Computed values

According to GGA-PBEsol, BGa2AlN4 (space group P-42m) has an elastic constant C13 of 167.5 GPa, an elastic constant C33 of 332.1 GPa, an elastic constant C44 of 188.2 GPa, a Poisson's ratio (Hill average) of 0.242, a Vickers hardness (empirical estimate) of 21.25 GPa and a longitudinal speed of sound in a polycrystal of 9.047 km/s. At the GGA-PBEsol level, HgZn2SeTe2 (space group I-4m2) shows a volume of 28.0 Å³ per atom. According to PET-OMat-S (machine-learned potential), α-LaC2 (at a pressure of 4 GPa) has a volume of 16.4 Å³ per atom. Measurements on LaC2 (I4/mmm) at ambient pressure find a volume of 16.95 Å³/atom (diffraction). At the DFT-LDA level, Pt ((001)-plane biaxial strain: +2.4%) shows a density of states within about 0.2 eV of the Fermi level of 1.741 states/eV per atom, a mean Fermi velocity of 4.365 10⁵ m/s, a Drude plasma energy (mean over directions) of 8.936 eV, a Drude plasma energy (in the basal plane) of 8.895 eV, a Drude plasma energy (along c) of 9.018 eV and a resistivity times mean free path, ρλ (mean over directions) of 3.503 10⁻¹⁶ Ω m². Experimentally, unstrained Pt (Fm-3m) has a plasma energy of 6.6 eV (300 K, infrared Drude fit) and a plasma energy of 5.15 eV (Drude fit by eye to infrared optical constants). Experimentally, unstrained Pt (fcc, Fm-3m) has a plasma energy of 5.15 eV (optical). At the r²SCAN level, Ti2CIn MAX phase shows a volume of 15.0 Å³ per atom. At the r²SCAN level, GaP shows a hole mass (harmonic mean over directions) of 0.225 m_e. As measured, it has a hole mass of 0.67 m_e (300 K). At the GGA-PBEsol level, ordered Hf0.75Zr0.25N (space group Pm-3m) shows a bulk modulus of 286 GPa. According to GGA-PBEsol, zinc-blende BeS (uniaxial ε_[111] = +3%, ε_⊥ = 0) has a mean distance to the nearest neighbour of 2.107 Å, a shortest distance from S to its first shell of neighbours of 2.107 Å and a longest distance from S to its first shell of neighbours of 2.141 Å. At the r²SCAN level, RhPtNiAl3 (space group P4mm) shows a phonon-limited resistivity at 300 K of 12.8 μΩ cm. At the PET-OMAD-S (machine-learned potential) level, CsCl-type CsI (remark: without LO-TO splitting) shows a highest zone-center phonon of 54 cm⁻¹. In the lab, it shows a highest zone-centre phonon of 63.71 cm⁻¹ (measured phonon dispersion). According to r²SCAN, Cu3Au-type PtCu3 ((111) in-plane biaxial strain of +1.5%, no out-of-plane cell relaxation) has a density of states within about 0.2 eV of the Fermi level of 0.414 states/eV per atom, a mean Fermi velocity of 5.719 10⁵ m/s, a Drude plasma energy (mean over directions) of 6.748 eV, a Drude plasma energy (in the basal plane) of 6.631 eV, a Drude plasma energy (along c) of 6.978 eV and a resistivity times mean free path, ρλ (mean over directions) of 8.966 10⁻¹⁶ Ω m². According to GGA-PBE, ZrRuPtSi2 (space group I-4m2) has a calculated band gap of 0.00 eV. According to DFT-LDA, bcc Li has a volume of 19.0 Å³ per atom. Experiment gives Li (Im-3m) a volume of 21.61 Å³/atom (293 K, diffraction). At the GGA-PBE level, NaCl (at a pressure of 8 GPa) shows a calculated band gap of 5.88 eV. In the lab, NaCl (NaCl structure, Fm-3m) at ambient pressure shows a band gap of 8.6 eV. According to PET-OMAD-S (machine-learned potential), ordered Zn0.75Cd0.25Se (space group P-43m) has a transverse speed of sound in a polycrystal of 2.132 km/s and an elastic Debye temperature of 247.2 K. At the r²SCAN level, InAl2NAs2 (space group I-4m2) ((001)-plane biaxial strain: -1%) shows a calculated band gap of 0.00 eV. According to GGA-PBE, MAX-phase Ti2CGe has a density of states within about 0.2 eV of the Fermi level of 0.400 states/eV per atom. At the GGA-PBEsol level, InP shows a mean lattice thermal conductivity at 300 K of 66.41 W/(m K) and a mean lattice thermal conductivity at 300 K with a single isotope of each element of 67.16 W/(m K). Measurements on InP (F-43m) find a thermal conductivity of 68 W/(m K) (300 K, handbook value). According to r²SCAN, δ-TiH2 (space group Fm-3m) (at 4.5 GPa) has a density of states within about 0.2 eV of the Fermi level of 0.539 states/eV per atom and a mean Fermi velocity of 2.006 10⁵ m/s. At the HSE06@PBE level, Mg2HgSSe2 (space group I-4m2) shows a calculated smallest direct gap of 1.987 eV. According to GGA-PBEsol, RbLaO2 (space group R-3m) has a lowest optical phonon at the zone centre (negative if imaginary) of 62.15 cm⁻¹, a mean lattice thermal conductivity at 300 K of 4.485 W/(m K), a lattice thermal conductivity across the c axis at 300 K of 5.544 W/(m K), a lattice thermal conductivity along the c axis at 300 K of 2.368 W/(m K) and a mean lattice thermal conductivity at 300 K with a single isotope of each element of 4.505 W/(m K). At the optB88-vdW level, L10 PtZn (at a pressure of 5 GPa) shows a volume of 14.4 Å³ per atom. Experiment gives PtZn (P4/mmm) at ambient pressure a volume of 14.40 Å³/atom (diffraction). At the PET-OMAD-S (machine-learned potential) level, TiCuAl2 (space group R3m) shows an elastic constant C44 of 52.67 GPa, a Poisson's ratio (Hill average) of 0.335, a longitudinal speed of sound in a polycrystal of 5.708 km/s, a transverse speed of sound in a polycrystal of 2.845 km/s and an elastic Debye temperature of 386.8 K. At the RPBE level, NbTaMo (space group I4mm) (lattice parameters set to NbWMo values) shows a density of states within about 0.2 eV of the Fermi level of 0.901 states/eV per atom and a mean Fermi velocity of 5.220 10⁵ m/s. According to BLYP, double perovskite Ba2MgWO6 (at a pressure of 2.5 GPa) has a calculated band gap of 2.73 eV. At the GGA-PBEsol level, zinc-blende ZnS (space group F-43m) (at a pressure of 3 GPa) shows a volume of 18.6 Å³ per atom. As measured, ZnS (F-43m) at ambient pressure has a volume of 19.84 Å³/atom (diffraction). At the GGA-PBE level, Sc3In (space group Pm-3m) shows a volume of 23.1 Å³ per atom. In experiments on Sc3In (P63/mmc), the volume is 23.13 Å³/atom (diffraction). According to GGA-PBE, ordered HgTe0.25Se0.75 (space group P-43m) has a formation energy of -0.18 eV per atom. According to GGA-PBEsol, B1 SrTe has a density of 4.958 g/cm³, a mean distance to the nearest neighbour of 3.303 Å, a lattice constant a of 6.606 Å and a mean distance from the Te site to its 6 nearest neighbours of 3.303 Å. Measurements on SrTe (Fm-3m) find a density of 4.83 g/cm³ (rock-salt) and a = 6.65 Å (rock salt). At the SCAN level, TiNiSn (space group F-43m) (on the lattice of HfNiSn) shows a magnetic moment of 0.00 μB per atom. According to DFT-LDA, PbSb2O6-type CaSb2O6 (space group P-31m) has a volume of 13.2 Å³ per atom. In the lab, it shows a volume of 13.27 Å³/atom (294 K, diffraction). According to GGA-PBEsol, LuPd3 (space group Pm-3m) has an elastic constant C44 of 89.42 GPa, a Poisson's ratio (Hill average) of 0.313, a longitudinal speed of sound in a polycrystal of 4.426 km/s, a transverse speed of sound in a polycrystal of 2.310 km/s and an elastic Debye temperature of 303.9 K.